Calculated properties

We ran HSE on gallium antimonate (space group I4<sub>1</sub>md) and found that its calculated band gap is 2.84 eV. We ran PBE0 on caesium hydroxide (space group Pnma) and found that its calculated band gap is 5.56 eV. When Ba<sub>3</sub>Al<sub>2</sub>Si<sub>2</sub> (space group Immm) is calculated with GGA-PBE, the calculated band gap is 0.00 eV. When GeIrS (space group Pca2<sub>1</sub>) is calculated with r2SCAN+rVV10, the calculated band gap is 0.00 eV. When silver tantalate (space group R-3c) is calculated with HSE, the calculated band gap is 3.44 eV. When BiGaO3 (space group R-3) is calculated with HSE, the calculated band gap is 4.16 eV. We ran DD-r2SCANH with spin-orbit coupling on aluminum oxide iodide (space group Pca2<sub>1</sub>) and found that its calculated band gap is 3.82 eV. When TlLuO<sub>2</sub>Cl<sub>2</sub> (space group P2<sub>1</sub>/m) is calculated with HSE, the calculated band gap is 3.02 eV. We ran r²SCAN on UAl4 (space group I4/mmm) and found that its calculated band gap is 0.00 eV. We ran GW (G0W0@r2SCAN) on Ba<sub>2</sub>HfSiO<sub>6</sub> (space group Fm-3m) and found that its calculated band gap is 6.35 eV. When potassium metathiosilicate (space group C2/m) is calculated with r2SCAN+rVV10, the calculated band gap is 3.07 eV. When CsSiHSe (space group C2/m) is calculated with r2SCAN+rVV10, the calculated band gap is 0.99 eV. We ran HSE on SrAgAs (space group P6<sub>3</sub>/mmc) and found that its calculated band gap is 0.43 eV. When CaBiO<sub>2</sub>Cl (space group Cmcm) is calculated with HSE, the calculated band gap is 4.55 eV. When TlZnGaS4 (space group I-4) is calculated with HSE, the calculated band gap is 2.11 eV. We ran HSE on GaNaTe2 (space group I-42d) and found that its calculated band gap is 2.32 eV. We ran HSE on Nd<sub>4</sub>PO<sub>4</sub>I (space group Cmcm) (remark: 4f levels left out) and found that its calculated band gap is 0.51 eV. We ran HSE on CsBaP<sub>7</sub> (space group P2<sub>1</sub>/m) and found that its calculated band gap is 2.30 eV. When Ca<sub>26</sub>MgO<sub>27</sub> (space group Fm-3m) is calculated with DD-RSH-CAM, the calculated band gap is 7.15 eV. We ran HSE on half-Heusler HfIrSb (space group F-43m) and found that its calculated band gap is 1.74 eV. We ran DD-r2SCANH with spin-orbit coupling on BiMgVO<sub>5</sub> (space group P2<sub>1</sub>/c) and found that its calculated band gap is 5.18 eV. We ran r²SCAN on pirquitasite (AZTS) (space group I-4) and found that its calculated band gap is 0.96 eV. When lanthanum oxide bromide (space group P4/nmm) is calculated with r2SCAN+D4, the calculated band gap is 4.25 eV. In the lab, it shows an optical gap of 5.35 eV (powder, diffuse reflectance edge). We ran r²SCAN on hcp Hf (space group P63/mmc) and found that its calculated band gap is 0.00 eV. As measured, it has a band gap of 0 eV (a metal, no gap).